As measured, CuInSnSe4 (tetragonal) has a band gap of 0.71 eV. With DD-r²SCANH with spin-orbit coupling, we obtain for tetragonal CuInSnSe4 (I-4) a calculated E_gap of 1.3 eV.

Calculations on trigonal La2Mg3Sb4 (P-3m1) with HSE06 yield a calculated E_gap of 0.7 eV.

With HSE06, we obtain for hexagonal Cs6AuO2Cl (P-6m2) a calculated E_gap of 2.6 eV.

With HSE06, we obtain for BaAg4TeSe2 (R-3m) a calculated E_gap of 0.4 eV.

Calculations on orthorhombic Na2MnTe2 (Ibam) with HSE06 yield a calculated E_gap of 2.9 eV.

Calculations on monoclinic Rb3ZnP2H (Cm) with HSE06 yield a calculated E_gap of 1.7 eV.

With r2SCAN, we obtain for monoclinic NaMg(CN2)(N3) (P21/m) a calculated E_gap of 3.5 eV.

With r2SCAN, we obtain for orthorhombic K2CoMnSe4 (C222) a calculated E_gap of 0.0 eV.

With HSE06, we obtain for CuGaSi2P4 (I-42m) a calculated E_gap of 1.2 eV.

With HSE06, we obtain for cubic GeAsH (P213) a calculated E_gap of 2.4 eV.

With r2SCAN, we obtain for tetragonal TiSnTe (P4/nmm) a calculated E_gap of 0.0 eV.

In the lab, Bi3O4Cl (phase not stated) shows a band gap of 2.8 eV. With HSE06, we obtain for tetragonal Bi3O4Cl (P4/mmm) a calculated E_gap of 2.0 eV.

With r2SCAN, we obtain for Fe2Co4GaSi (R-3m) a calculated E_gap of 0.0 eV.

With HSEsol, we obtain for tetragonal KLiAl2Se4 (I-4) a calculated E_gap of 3.6 eV.

In the lab, As2Te3 (C2/m) shows a band gap of 1.0 eV (monoclinic, 0 K). Calculations on α-arsenic telluride with HSE06 yield a calculated E_gap of 0.8 eV.

In experiments on MgF2 (P42/mnm), the band gap is 12.4 eV (reflectance). Calculations on tetragonal magnesium fluoride (P42/nmc) with rev-vdW-DF2 yield a calculated E_gap of 6.7 eV.